Simulation summary

PBEsol run on In2AlN2As(100) surface (Imm2, #44), film thickness 5.5 Å finished: EA = 4.63 eV
r2SCAN run on AgSn2TeSe3 (R-3m) finished: unit-cell parameter a = 8.252 Å, lattice parameter c = 20.01 Å
r2SCAN run on GdPtSi(100) surface (I41md, #109), film thickness 8.2 Å finished: magnetization M = 2.44 μB per atom
HSE06 run on RbKS(100) surface (Pnma, #62), film thickness 12.2 Å finished: calculated minimum direct band gap = 2.331 eV
BEEF-vdW run on VMoGe4 (Cmme, #67) finished: E_f = -0.09 eV atom⁻¹
LAK run on Ag2GeS2Te (Cmc21) (remark: doubtful: it includes the strain energy of another functional's geometry) finished: E_f = -0.29 eV atom⁻¹
r2SCAN run on Mo6IrCu (Pm-3, #200), silver atom occupying a copper lattice site (Ag_Cu), 1 out of 4 finished: density of states within about 0.4 eV of the Fermi energy = 0.950 states/eV per atom
PBEsol run on GdFe2B2 (I4/mmm, #139) finished: unit-cell parameter a = 3.578 Å, lattice parameter c = 9.416 Å, mass density = 8.004 g/cm3, mean distance to the closest neighbouring atom = 2.173 Å, shortest interatomic distance d_min = 1.980 Å [experimental value: a = 3.558, c = 9.507 Å]
PBEsol run on Co2PtNi3Al6, slab model of the (100) surface, film thickness ca. 12 Å, Miller indices {102} in the underlying tetragonal lattice, Cu substitution at the outermost Co positions finished: work function φ = 4.71 eV
r2SCAN run on Ti2GaC MAX phase (P63/mmc, #194), tantalum atom occupying a titanium lattice site (Ta_Ti), 1 out of 16 finished: unit-cell parameter a = 3.073 Å, lattice parameter c = 13.35 Å, average distance from the dopant site to its 3 nearest neighbors = 2.133 Å, volume change per atom = 0.264 %
LDA run on CaSc2Pt3 (P4/mmm), (101) surface, 12.4 Å film finished: work function φ = 3.19 eV
r2SCAN run on RhAg2Zn5(100) surface (I4/mmm, #139), film thickness 7.8 Å finished: work function φ = 4.39 eV
r2SCAN+rVV10 run on Ti2Co3Al(100) surface (Cmmm, #65), film thickness 8.2 Å (remark: doubtful) finished: density of states within about 0.2 eV of the Fermi energy = 0.481 states/eV per atom, spin polarization near EF = -2.20 %, largest on-site spin moment = 1.298 μ_B
r2SCAN+rVV10 run on RuCoPbO6 (P312, #149) finished: density of states within about 0.4 eV of the Fermi energy = 0.406 states/eV per atom, spin polarization near EF = 47.53 %, largest on-site spin moment = 1.027 μ_B
HSE12s run on Ni2AuZn, slab model of the (100) surface, around 8 Å in thickness, indices relative to the ordered structure's axes, outermost Au exchanged for Pt finished: spin polarization near EF = 20.50 %, largest on-site spin moment = 1.028 μ_B
r2SCAN run on BaPd2Ge(11-20) surface (P63/mmc, #194), film thickness 4.4 Å (remark: doubtful) finished: density of states within about 0.2 eV of the Fermi energy = 0.263 states/eV per atom
v2-sregTM run on Ca2Pd2Bi(100) surface (P4/mbm, #127), film thickness 3.9 Å finished: work function φ = 3.00 eV
MACE-MPA-0 (machine-learned potential) run on MnNi2Al4 (R-3m, #166), silver atom occupying a nickel lattice site (Ag_Ni), 1 out of 8 finished: energy of substitution = 1.61 eV
r2SCAN run on trigonal LiNbO3, gallium atom occupying a niobium lattice site (Ga_Nb), 1 out of 8 finished: total spin moment ms of the cell = 2 μ_B, largest on-site spin moment = 0.509 μ_B
r2SCAN run on MoPt4Ni3 (C2/m), neutral Ni vacancy (next to 4 Mo and 8 Pt), 32-atom cell finished: mean radial displacement of the defect's first coordination shell (positive outward) = -0.029 Å, largest host-atom relaxation distance = 0.042 Å
SCAN run on CaO2 (Pna21), (100) surface, 14.0 Å film finished: EA = 1.25 eV
HSE06 run on CaAl2SiO6 (Cc, #9), zinc atom occupying an aluminum lattice site (Zn_Al) (4-fold site), 1 out of 8 finished: energy of substitution = 6.80 eV
r2SCAN+D3(BJ)-ATM run on Zr2Ru3In (P4/mmm, #123), neutral indium on the ruthenium site (In_Ru) (next to 4 In, 6 Ru and 4 Zr), 24 atoms/cell finished: density of states within about 0.4 eV of the Fermi energy = 0.299 states/eV per atom
PBEsol run on SnTe2 (P-3m1, #164), neutral tellurium vacancy defect (Vac_Te), in the tellurium-rich limit, using a cell of 27 atoms (remark: doubtful) finished: defect formation energy = 0.37 eV
PBEsol run on WMnFe4 (F-43m, #216), molybdenum atom occupying a tungsten lattice site (Mo_W), 1 out of 4 (remark: doubtful) finished: density of states within about 0.4 eV of the Fermi energy = 1.192 states/eV per atom, spin polarization near EF = -16.72 %, total spin moment ms of the cell = 34.5 μ_B, largest on-site spin moment = 2.946 μ_B
PET-OMAD-S (machine-learned potential) run on Y3Ag2Al (P4/mmm, #123) finished: bulk modulus B0 = 65 GPa
PBEsol run on TiNbSi(10-10) surface (P-62m, #189), film thickness 11.7 Å finished: γ_surf = 2.71 J/m2
r2SCAN run on Cr3Rh5 (Amm2, #38) (remark: doubtful) finished: magnetization M = 0.87 μB per atom
PBEsol run on NbMoCr3C2 (Cm, #8) finished: bulk modulus B0 = 308 GPa
HSE06 run on MnCoNi2 (I4/mmm), (100) surface, 3.5 Å film finished: work function φ = 4.14 eV
PBEsol run on Sc6Zr2O (C2/m) finished: bulk modulus B0 = 73 GPa
MS1 run on D011 NiAl3 finished: density of states within about 0.4 eV of the Fermi energy = 0.280 states/eV per atom